Calculations on Pb3CdSSe3 (R3m) ((0001)-plane biaxial strain: -2%) with DFT (PBEsol) yield an average volume per atom of 26 Å³ per atom.

With DFT-LDA, we obtain for Pb2HfTiO6 (P4mm) a hole effective mass (harmonic mean over directions) of 0.521 m0.

With SCAN, we obtain for VMoC2 (R-3m) an average DOS within approximately ±0.2 eV of the Fermi level of 0.536 states/eV per atom and an average Fermi velocity of 5.369 10⁵ m/s.

With SevenNet-0 (machine-learned potential), we obtain for Ni4MnAl3 (Im-3m) a bulk modulus of 144 GPa.

Calculations on Ge2SiN4 (Imma) with DFT (PBE) (remark: doubtful: it includes the strain energy of another functional's geometry) yield an E_form of -0.2 eV atom⁻¹.

Calculations on Cd4SSe2Te (Pmm2) (-2% uniaxial strain along [010]) with DFT (PBEsol) yield an average volume per atom of 29 Å³ per atom.

With DFT-LDA, we obtain for Si2CGe (P3m1) an average DOS within approximately ±0.2 eV of the Fermi level of 0.186 states/eV per atom.

With LDA (VWN), we obtain for LiLuO2 (R-3m) a calculated band-gap energy of 4.0 eV.

With DFT (PBEsol), we obtain for Cs2AgGaCl6 (P4/mmm) an average volume per atom of 26 Å³ per atom.

Experimentally, unstrained K2HgO2 (I4/mmm) has a volume of 21.47 Å³/atom (diffraction). With DFT (PBE), we obtain for K2HgO2 (I4/mmm) ((110)-plane biaxial strain: -2%) an average volume per atom of 21 Å³ per atom.

With DFT (PBEsol), we obtain for Hf2TiGeO8 (P2/m) a ρ_calc of 7.527 g/cm3, a mean NN distance of 1.957 Å, an a-axis length of 4.665 Å, a cell parameter along the b axis of 3.069 Å, a unit cell dimension c of 9.333 Å and a lattice angle β of the conventional cell of 90.86 degrees.

With RPBE, we obtain for Mg3Zn5O8 (Pm) (Pm configuration, 42% heteroatomic pairs) (remark: doubtful: it includes the strain energy of another functional's geometry) an E_form of -1.7 eV atom⁻¹.

With DFT (PBEsol), we obtain for TlBPAs (R3m) ((11-20)-plane biaxial strain: -2%) a calculated band-gap energy of 0.0 eV.

Calculations on Na7LiB4O10 (P1) with DFT (PBE) yield an E_form of -2.1 eV atom⁻¹.

Calculations on Ga8TeSe7 (P3m1) (+1% uniaxial strain parallel to [11-20]) with HSE06@PBE yield a calculated min. direct gap of 1.126 eV.

In experiments on unstrained CrF3 (rhombohedral VF3 type, R-3c), the ordered moment is 3 μB (for Cr, neutron diffraction). Calculations on CrF3 (R-3c) (on the lattice of MoF3) with DFT (PBE) yield a maximum local spin moment of 2.692 μB.

With PBE0, we obtain for GaAlN2 (P3m1) (+3% uniaxial strain parallel to [0001]) a calculated band-gap energy of 4.6 eV.

With PET-OMat-S (machine-learned potential), we obtain for Ti2SiGeO8 (Imm2) (-2% biaxial strain in the (001) plane) an average volume per atom of 10 Å³ per atom.

Calculations on Ba4SbNbS8 (C2/m) (+2.4% uniaxial strain parallel to [010]) with r2SCAN meta-GGA (remark: doubtful) yield an average DOS within approximately ±0.4 eV of the Fermi level of 0.182 states/eV per atom and a strain energy Es of 4.745 meV/atom.

With DFT (PBE), we obtain for BaNi5As3 (Cmcm) a magnetic moment of 0.0 Bohr magnetons per atom.

Experiment gives unstrained NaMgAs (P4/nmm) a volume of 23.26 Å³/atom (diffraction). With revPBE+D3(BJ), we obtain for NaMgAs (P4/nmm) ((001)-plane biaxial strain: +2.4%) an average volume per atom of 22 Å³ per atom.

Calculations on K3FeNi2F9 (P63/mmc) with PBE+U yield an average volume per atom of 14 Å³ per atom.

With PBE+D4, we obtain for Al2B4N3P3 (Cm) a calculated band-gap energy of 0.0 eV.

Calculations on KSbO3 (R-3) with PET-OMAD-S (machine-learned potential) yield a bulk modulus of 68 GPa.

Calculations on Li6CSe (P-6m2) with PET-MAD-S 1.6 (machine-learned potential) yield an E_form of -0.3 eV atom⁻¹.

With PBE0@PBE, we obtain for WMo3S6Se2 (Cm) a calculated min. direct gap of 2.672 eV.

Calculations on marcasite-type OsP2 (Pnnm) (+1.6% uniaxial strain along [010], other dimensions held) with CHGNet 0.3.0+D3(BJ) (machine-learned potential) yield a strain energy Es of 3.006 meV/atom and a uniaxial normal stress (compression negative) of 3.977 GPa.

With MACE-MPA-0 (machine-learned potential), we obtain for TiHf2NbSi8 (Pmm2) a bulk modulus of 159 GPa.

With DFT (PBE), we obtain for CuAl5 (P4/mmm) an average DOS within approximately ±0.2 eV of the Fermi level of 0.373 states/eV per atom, a directionally averaged bare plasma frequency of 10.07 eV, an in-plane Drude plasma frequency of 10.50 eV, a free-carrier plasma energy in the c direction of 9.137 eV, a directionally averaged resistivity–mean free path product of 6.298 10⁻¹⁶ Ω m² and an ab-plane ρ × λ of 5.894 10⁻¹⁶ Ω m².

With MACE-MPA-0 (machine-learned potential), we obtain for Na2TaNbO6 (R3) ((0001)-plane biaxial strain: -1%) a strain energy Es of 1.856 meV/atom and an average in-plane stress (tensile positive) of -2.436 GPa.

As measured, SnO2 (P42/mnm) has a shear modulus of 101.8 GPa (cassiterite (rutile structure), 298 K, isotropic average), a Young's modulus of 236 GPa (298 K), a C11 of 261.7 GPa (single crystal), a C12 of 177.2 GPa (cassiterite (rutile structure), 298 K) and a C13 of 155.5 GPa (cassiterite (rutile structure), 298 K). Calculations on rutile SnO2 with DFT (PBE) yield a VRH shear modulus G of 84.36 GPa, a Young's modulus (Voigt–Reuss–Hill average) of 217.7 GPa, an elastic stiffness coefficient c11 of 210.8 GPa, an elastic stiffness coefficient c12 of 142.1 GPa and an elastic stiffness coefficient c13 of 128.5 GPa.

With DFT (PBE), we obtain for Nb3CN2 (C2/m) (+2.4% uniaxial strain parallel to [001]) an average volume per atom of 11 Å³ per atom.